First-principles data

B1 ZnO, -0.75% axial strain in the [001] direction by sX-LDA → calculated band-gap energy 3.00 eV; vs experiment: unstrained ZnO (P63mc): band gap = 3.2 eV (300 K)
Zr2Mo2CrC5 (R3m, rhombohedral), +2% axial strain in the [0001] direction by BEEF-vdW → calculated band-gap energy 0.00 eV
PdAu (R-3m, rhombohedral), +3% equibiaxial strain in (11-20) by WC → calculated band-gap energy 0.00 eV
Cr3AgO8 (C2/m, monoclinic) by TASK → calculated band-gap energy 0.43 eV
NiAl2 (Fm-3m), on the lattice of PdAl2 by PBEsol → calculated band-gap energy 0.00 eV
YSc2Al2N5 (I4/mmm, tetragonal) by LDA → calculated band-gap energy 0.00 eV
C6H8N2O2 (P21/c), +2% biaxial strain in the (010) plane by r2SCAN+D3(BJ) → calculated band-gap energy 2.44 eV
Zn8Sn (I4/mmm, tetragonal), fixed Cu8Sn cell by PBEsol → calculated band-gap energy 0.00 eV
CsMg2Cd2As3 (Pmmm, orthorhombic) by SCAN0 → calculated band-gap energy 2.07 eV
TeS2 (P212121, orthorhombic) by r2SCAN50 → calculated band-gap energy 3.82 eV
PdCo2PtGe2 (Amm2) by HSE06 → calculated band-gap energy 0.00 eV
TiMn2P2 (I4/mmm) by PBEsol+DMFT → calculated band-gap energy 0.00 eV
Sr4MgSe5 (I4/mmm), on the lattice of Sr4MgS5 by HSE06 → calculated band-gap energy 2.58 eV
Ge3S2Te4 (P3m1, trigonal), pressurized to 1 GPa by N12-SX → calculated band-gap energy 0.00 eV
GaAl4P4As (R3m, rhombohedral), strained +1.2% in shear between [0001] and [11-20] by PBEsol → calculated band-gap energy 1.20 eV
AmCl3 (P63/m, hexagonal) by MS-PBEl (remark: doubtful) → calculated band-gap energy 0.00 eV
Ba2WO5 (Pnma, orthorhombic), strained +0.75% in shear between [001] and [100] by HSE06 → calculated band-gap energy 4.31 eV; vs experiment: unstrained Ba2WO5 (Pnma): band gap = 3.9 eV (powder, UV-vis diffuse reflectance)
Ni2ZnSi2 (C2/m) by WC → calculated band-gap energy 0.00 eV
Ag2FeSnS4 (Fmm2), +2% biaxial strain in the (001) plane by HSEsol → calculated band-gap energy 1.30 eV
Ni3Mg (I4/mmm, tetragonal), fixed Pd3Mg cell by LDA → calculated band-gap energy 0.00 eV
CdSe (I-43m, cubic) by GW (G0W0 from HSE06) → calculated band-gap energy 2.41 eV; vs experiment: CdSe (hexagonal, P63mc): band gap = 1.8 eV
C34H54S2 (P-1) by HSE06+D3 → calculated band-gap energy 3.56 eV
Cd5Mg2S6Se (R3m, rhombohedral) by PBEsol → calculated band-gap energy 1.29 eV
PdV7Ge4 (P-3m1, trigonal) by optPBE-vdW → calculated band-gap energy 0.00 eV
Rh2CoPtAl4 (R-3m, rhombohedral), (0001) biaxial strain, ε∥ = +2%, ε⊥ = 0 by LDA → calculated band-gap energy 0.00 eV
ScAu2O4 (I41/a, tetragonal), fixed ScCu2O4 cell by PBEsol → calculated band-gap energy 0.00 eV
Ti (P6/mmm), +1% uniaxial strain along [0001], other dimensions held by HSE06 → calculated band-gap energy 0.00 eV; vs experiment: unstrained Ti (P63/mmc): band gap = 0 eV (a metal, no gap)
NaSrTiNbO6 (F-43m) by mBJ → calculated band-gap energy 2.77 eV
CaBiSe2F (P4/nmm, tetragonal) by HSE06 → calculated band-gap energy 0.94 eV
Y6P2SbAs3 (Cm, monoclinic) by PBEsol+SOC → calculated band-gap energy 0.00 eV
NbCo2Cu (I4/mmm, tetragonal), fixed MoCo2Cu cell by HSE12s → calculated band-gap energy 0.00 eV
fcc Kr by rVV10 → calculated band-gap energy 6.75 eV; vs experiment: band gap = 11.6 eV (exciton series limit in absorption and reflection)